In2GaP3 (Cm), -1% biaxial strain in the (001) plane
functional: PET-OMAD-S (machine-learned potential)
cell volume per atom: 23.2 Å3/atom

AlGa2N4Y (Pm), -1.6% axial strain in the [100] direction
functional: PET-OMat-S (machine-learned potential)
cell volume per atom: 12.9 Å3/atom

C5Hf2Ta3 (R-3m), +1% axial strain in the [1-100] direction
functional: RPBE
cell volume per atom: 11.9 Å3/atom

cubic BP, -1% axial strain in the [110] direction
functional: PBE+D3
remark: doubtful
cell volume per atom: 11.5 Å3/atom
experimental value: unstrained BP (F-43m): volume 11.68 Å³/atom (diffraction)

CNi2S2Te (P21), (001) plane strained biaxially by -0.5%
functional: DFT-PBE
cell volume per atom: 15.8 Å3/atom

2H-MoTe2 (P63/mmc), +1% biaxial strain in the (0001) plane
functional: DFT (LDA)
cell volume per atom: 25.1 Å3/atom
experimental value: unstrained MoTe2 (P63/mmc): volume 24.96 Å³/atom (diffraction)

Pd2SSe3 (P21)
functional: rev-vdW-DF2
cell volume per atom: 20.9 Å3/atom

Al4CuRu (P4/mmm), (001) plane strained biaxially by +1%
functional: DFT-PBEsol
cell volume per atom: 16.6 Å3/atom

CrFe4 (C2/m), +2.4% uniaxial strain along [001]
functional: MACE-MPA-0 (machine-learned potential)
cell volume per atom: 11.9 Å3/atom

beta-Si3N4 (P63/m), started as P63
functional: PET-OMAD-S+D3(BJ) (machine-learned potential)
cell volume per atom: 10.4 Å3/atom
experimental value: volume 10.42 Å³/atom (diffraction)

LaNO2Zr (Pmma), external pressure of 2.5 GPa
functional: SevenNet-l3i5 (machine-learned potential)
cell volume per atom: 14.6 Å3/atom

ε-Fe
functional: PET-MAD-S 1.6 (machine-learned potential)
cell volume per atom: 9.8 Å3/atom
experimental value: Fe (Im-3m): volume 11.77 Å³/atom (300 K, diffraction)

Cu2LiNaSe2 (Immm)
functional: PET-OMat-S+D3(BJ) (machine-learned potential)
cell volume per atom: 23.5 Å3/atom

Al2GaP3 (Cc)
functional: r2SCAN+D3(BJ)
cell volume per atom: 20.3 Å3/atom

AuSeSnTe (R3m)
functional: DFT-PBE
cell volume per atom: 25.5 Å3/atom

AlGaO3 (Cm), (001) plane strained biaxially by +0.5%
functional: DFT-PBE
cell volume per atom: 10.4 Å3/atom

TlSe-type InGaSe2 (I4/mcm), -1.5% biaxial strain in the (110) plane
functional: PET-OMat-S (machine-learned potential)
cell volume per atom: 26.3 Å3/atom

Pb4SeTe3 (R-3m)
functional: PET-OMAD-S (machine-learned potential)
cell volume per atom: 32.1 Å3/atom

marcasite-type RuSb2
functional: PET-OMat-S+D3(BJ) (machine-learned potential)
cell volume per atom: 21.1 Å3/atom
experimental value: volume 21.05 Å³/atom (diffraction)

Sr2RhO4 (I4/mmm)
functional: DFT-PBEsol
cell volume per atom: 13.4 Å3/atom

GeO4Si (I-4), (001) plane strained biaxially by -3%
functional: WC
cell volume per atom: 14.1 Å3/atom

Ni3Sb4Y3 (I-43d)
functional: DFT-PBE
cell volume per atom: 21.4 Å3/atom

Cu2ZnSnS4 (I-4), +0.8% biaxial strain in the (001) plane
functional: DFT-PBEsol
cell volume per atom: 19.6 Å3/atom
experimental value: unstrained Cu2ZnSnS4 (I-4): volume 20.02 Å³/atom (293 K, diffraction)

GeO8Sn3 (Pmm2)
functional: DFT-PBE
cell volume per atom: 11.9 Å3/atom